First-principles data

rVV10 run on ZnN6 (P21/c), +1.5% biaxial strain in the (100) plane, other dimensions held (remark: without LO-TO splitting) finished: top optical phonon = 2173 cm⁻¹
MACE-MPA-0 (machine-learned potential) run on Ru3Cu2Al5 (P4/mmm) (remark: without LO-TO splitting) finished: top optical phonon = 330 cm⁻¹
GGA-PBEsol run on Sr3MgAg2 (P4/mmm, tetragonal) finished: lowest optical phonon at the zone centre (negative if imaginary) = 48.93 cm⁻¹
PET-MAD-S 1.6 (machine-learned potential) run on tungsten triselenide (WSe3) (P2_1/c, monoclinic) (remark: doubtful) finished: shear modulus (Hill average) = 49.50 GPa, Young's modulus (Hill average) = 118.5 GPa, Poisson's ratio (Hill average) = 0.197, longitudinal speed of sound in a polycrystal = 4.120 km/s, transverse speed of sound in a polycrystal = 2.531 km/s, elastic Debye temperature = 294.1 K
HSE run on PbSn2ZnS4 (Cm) (remark: without LO-TO splitting) finished: top optical phonon = 321 cm⁻¹
PET-MAD-S 1.6 (machine-learned potential) run on Ag2CuAuSb2 (P-4m2, tetragonal) finished: highest zone-centre vibration of the computed cell = 163.1 cm⁻¹, energy of mixing from AgCuSb and AgAuSb in the P4/nmm structure = 21.00 meV/atom
MS0 run on Cs2Li4Br3Cl3 (I222, orthorhombic) finished: energy of mixing from CsLi2Br3 and CsLi2Cl3 in the P-4m2 structure = 4.477 meV/atom
GW (G₀W₀@r2SCAN) run on magnesium scandium selenide spinel finished: calculated smallest direct gap = 2.588 eV [measured: band gap = 2.3 eV (powder, optical absorption)]
r2SCAN+SOC run on Zn2InAl2 (I4/mmm, tetragonal) finished: energy of formation = 0.08 eV per atom
r²SCAN run on RuPdSi2 (Pmc2_1, orthorhombic) finished: density = 7.830 g/cm³, mean distance to the nearest neighbour = 2.409 Å, lattice constant a = 3.106 Å, lattice constant b = 6.389 Å, lattice constant c = 5.635 Å, mean distance from the Ru site to its 10 nearest neighbours = 2.637 Å
DFT-LDA run on Ti3Cu2 (I4/mmm), at 8 GPa finished: calculated band gap = 0.00 eV
GGA-PBEsol run on V8Pd (I4/mmm, tetragonal) finished: lowest optical phonon at the zone centre (negative if imaginary) = 146.4 cm⁻¹
PET-OMAD-S (machine-learned potential) run on LaCu4In (Cmmm, orthorhombic) finished: volume = 17.0 Å³ per atom
HSE run on EuCa2Zn2 (Cmmm, orthorhombic) finished: energy of formation = -0.16 eV per atom
SevenNet-l3i5 (machine-learned potential) run on Ta4Mo (R-3m, rhombohedral) finished: volume = 17.8 Å³ per atom
GGA-PBEsol run on Ga5B2As4Sb3 (R3m, rhombohedral) finished: density of states within about 0.4 eV of the Fermi level = 0.082 states/eV per atom